First-principles data

compound & space group & system & functional & result & measured \\
\hline
nickeline (NiAs) & - & biaxially strained by +2% in the (11-20) plane & DFT-PBEsol & lattice constant a 3.632 Å; lattice constant c 5.040 Å; density 7.882 g/cm³; mean distance to the nearest neighbour 2.424 Å; shortest distance from Ni to its first shell of neighbours 2.424 Å; longest distance from Ni to its first shell of neighbours 2.520 Å & unstrained NiAs (hexagonal, P63/mmc): density = 7.57 g/cm³; unstrained NiAs (niccolite, P63/mmc): a = 3.609, c = 5.019 Å \\
wurtzite ZnS & P63mc & - & DFT-PBEsol & lattice constant a 3.779 Å; lattice constant c 6.202 Å; density 4.220 g/cm³; mean distance to the nearest neighbour 2.317 Å; shortest distance from S to its first shell of neighbours 2.317 Å; longest distance from S to its first shell of neighbours 2.321 Å & a = 3.81, c = 6.26 Å (wurtzite), density = 4.09 g/cm³ (wurtzite 2H, X-ray density) \\
stishovite (SiO2) & - & - & DFT-PBEsol & lattice constant a 4.197 Å; lattice constant c 2.679 Å; density 4.229 g/cm³; mean distance to the nearest neighbour 1.766 Å; shortest distance from Si to its first shell of neighbours 1.766 Å; longest distance from Si to its first shell of neighbours 1.816 Å & a = 4.178 Å (stishovite, 296 K, X-ray diffraction), density = 4.287 g/cm³ (stishovite, X-ray density) \\
trigonal Ge5Si & P3m1 & biaxially strained by +2.25% in the (11-20) plane & DFT-PBEsol & lattice constant a 4.049 Å; lattice constant c 9.981 Å; density 4.659 g/cm³; mean distance to the nearest neighbour 2.456 Å; shortest distance from Ge to its first shell of neighbours 2.445 Å; longest distance from Ge to its first shell of neighbours 2.508 Å & - \\
rock-salt KCl & - & - & DFT-PBEsol & lattice constant a 6.224 Å; density 2.054 g/cm³; mean distance to the nearest neighbour 3.112 Å; mean distance from Cl to its 6 nearest neighbours 3.112 Å & a = 6.29 Å (face-centered cubic, powder), density = 1.987 g/cm³ (rock salt, single crystal, 298 K, X-ray density) \\
tetragonal CsO2 & - & biaxially strained by +1% in the (110) plane & DFT-r2SCAN & lattice constant a 4.385 Å; lattice constant c 7.313 Å; density 3.896 g/cm³; mean distance to the nearest neighbour 1.883 Å; shortest distance from O to its first shell of neighbours 1.329 Å; longest distance from O to its first shell of neighbours 1.329 Å & unstrained CsO2 (tetragonal, I4/mmm): a = 6.293 Å, density = 3.8 g/cm³ (X-ray density, powder X-ray diffraction) \\
tetragonal PtS & P42/mmc & - & DFT-PBEsol & lattice constant a 3.469 Å; lattice constant c 6.068 Å; density 10.33 g/cm³; mean distance to the nearest neighbour 2.304 Å; shortest distance from Pt to its first shell of neighbours 2.304 Å; longest distance from Pt to its first shell of neighbours 2.304 Å & a = 3.47, c = 6.11 Å (cooperite, 298 K, X-ray diffraction), density = 10.254 g/cm³ (cooperite, 298 K, X-ray diffraction) \\
TiWRuC & P63mc & - & DFT-PBEsol & lattice constant a 2.936 Å; lattice constant c 13.34 Å; density 11.50 g/cm³; mean distance to the nearest neighbour 2.240 Å & - \\
brucite MgH2O2 & P-3m1 & - & r2SCAN+D3(BJ) & lattice constant a 3.118 Å; lattice constant c 4.575 Å; density 2.515 g/cm³; mean distance to the nearest neighbour 1.186 Å & a = 3.148, c = 4.769 Å (brucite), density = 2.39 g/cm³ (brucite, given as specific gravity) \\
AlB2-type VB2 & - & - & DFT-PBEsol & lattice constant a 2.983 Å; lattice constant c 2.988 Å; density 5.233 g/cm³; mean distance to the nearest neighbour 1.908 Å & a = 2.998 Å, density = 5.1 g/cm³ (hexagonal, X-ray) \\
CsCl-type RbI & - & - & DFT-PBEsol & lattice constant a 4.356 Å; density 4.267 g/cm³; mean distance to the nearest neighbour 3.772 Å; mean distance from Rb to its 8 nearest neighbours 3.772 Å & RbI (cubic, Fm-3m): density = 3.551 g/cm³ (single crystal, 300 K) \\
InAl2N3 & I-4m2 & -4.5% biaxial strain in the (001) plane & DFT-PBEsol & lattice constant a 3.088 Å; lattice constant c 14.45 Å; density 5.081 g/cm³; mean distance to the nearest neighbour 1.921 Å; shortest distance from N to its first shell of neighbours 1.879 Å; longest distance from N to its first shell of neighbours 2.113 Å & - \\
layered LiCoO2 & R-3m & biaxially strained by -1% in the (10-10) plane & DFT-PBEsol & lattice constant a 2.819 Å; lattice constant c 13.68 Å; density 5.218 g/cm³; mean distance to the nearest neighbour 1.941 Å; shortest distance from Co to its first shell of neighbours 1.901 Å; longest distance from Co to its first shell of neighbours 1.910 Å & unstrained LiCoO2 (R-3m): density = 5.03 g/cm³; unstrained LiCoO2 (hexagonal layered, R-3m): a = 2.805, c = 14.06 Å \\
cubic ZrN & - & 2.5 GPa & DFT-PBEsol & lattice constant a 4.539 Å; density 7.476 g/cm³; mean distance to the nearest neighbour 2.269 Å; shortest distance from Zr to its first shell of neighbours 2.269 Å; longest distance from Zr to its first shell of neighbours 2.269 Å; change in volume -0.907 % & ZrN (NaCl type, Fm-3m) at ambient pressure: a = 4.56 Å; ZrN (fcc, Fm-3m) at ambient pressure: density = 7.32 g/cm³ \\
hexagonal Ti2AlN & P63/mmc & biaxially strained by +1% in the (0001) plane & DFT-PBEsol & lattice constant a 2.994 Å; lattice constant c 13.44 Å; density 4.351 g/cm³; mean distance to the nearest neighbour 2.257 Å; shortest distance from Ti to its first shell of neighbours 2.071 Å; longest distance from Ti to its first shell of neighbours 2.071 Å & unstrained Ti2AlN (P63/mmc): a = 2.99, c = 13.61 Å, density = 4.3 g/cm³ \\
2H-SnS2 & P-3m1 & 0.5 GPa & PBE+D3(BJ) & lattice constant a 3.661 Å; lattice constant c 5.706 Å; density 4.584 g/cm³; mean distance to the nearest neighbour 2.579 Å; shortest distance from Sn to its first shell of neighbours 2.579 Å; longest distance from Sn to its first shell of neighbours 2.579 Å & SnS2 (P-3m1) at ambient pressure: density = 4.5 g/cm³ (288 to 298 K); SnS2 (hP3, P-3m1) at ambient pressure: a = 3.64 Å \\
rhombohedral ordered Si0.5Ge0.5 & R-3m & - & DFT-PBEsol & lattice constant a 3.921 Å; lattice constant c 19.21 Å; density 3.922 g/cm³; mean distance to the nearest neighbour 2.392 Å & - \\
cubic Mg2Si & - & under uniaxial strain of -1.2% in the [111] direction & DFT-r2SCAN & lattice constant a 6.311 Å; density 2.027 g/cm³; mean distance to the nearest neighbour 2.712 Å; shortest distance from Mg to its first shell of neighbours 2.712 Å; longest distance from Mg to its first shell of neighbours 2.740 Å; mean transverse strain 0.202 % & unstrained Mg2Si (cubic, Fm-3m): density = 1.99 g/cm³ (298 K); unstrained Mg2Si (cubic, Fm-3m): a = 6.403 Å \\
B2 TiRu & - & 4.5 GPa & DFT-PBEsol & lattice constant a 3.027 Å; density 8.913 g/cm³; mean distance to the nearest neighbour 2.622 Å; shortest distance from Ti to its first shell of neighbours 2.622 Å; longest distance from Ti to its first shell of neighbours 2.622 Å; change in volume -1.835 % & TiRu (Pm-3m) at ambient pressure: a = 3.06 Å \\
GaBP2 & P3m1 & +1% biaxial strain in the (0001) plane & DFT-PBEsol & lattice constant a 3.522 Å; lattice constant c 5.891 Å; density 3.739 g/cm³; mean distance to the nearest neighbour 2.082 Å; shortest distance from P to its first shell of neighbours 1.975 Å; longest distance from P to its first shell of neighbours 2.335 Å & - \\
tetragonal Ti2TaRu3 & P4/mmm & - & DFT-PBEsol & lattice constant a 3.069 Å; lattice constant c 9.276 Å; density 11.02 g/cm³; mean distance to the nearest neighbour 2.654 Å & - \\
ε-TiH2 & I4/mmm & - & DFT-PBEsol & lattice constant a 3.178 Å; lattice constant c 4.133 Å; density 3.969 g/cm³; mean distance to the nearest neighbour 1.895 Å; mean distance from Ti to its 8 nearest neighbours 1.895 Å & a = 4.44 Å (ε, face-centred tetragonal, face-centred tetragonal cell, cathodically formed hydride layer), density = 3.91 g/cm³ (face-centred tetragonal) \\
fcc Ir & Fm-3m & at 2.5 GPa & DFT-PBEsol & lattice constant a 3.822 Å; density 22.87 g/cm³; mean distance to the nearest neighbour 2.703 Å; shortest distance from Ir to its first shell of neighbours 2.703 Å; longest distance from Ir to its first shell of neighbours 2.703 Å; change in volume -0.633 % & Ir (Fm-3m) at ambient pressure: density = 22.4 g/cm³ (298 K, rounded value); Ir (fcc, Fm-3m) at ambient pressure: a = 3.84 Å (298 K) \\
β-PbO2 & P42/mnm & - & DFT-r2SCAN & lattice constant a 4.994 Å; lattice constant c 3.412 Å; density 9.335 g/cm³; mean distance to the nearest neighbour 2.170 Å; shortest distance from Pb to its first shell of neighbours 2.170 Å; longest distance from Pb to its first shell of neighbours 2.183 Å & a = 4.956, c = 3.387 Å (β, rutile type), density = 9.3 g/cm³ \\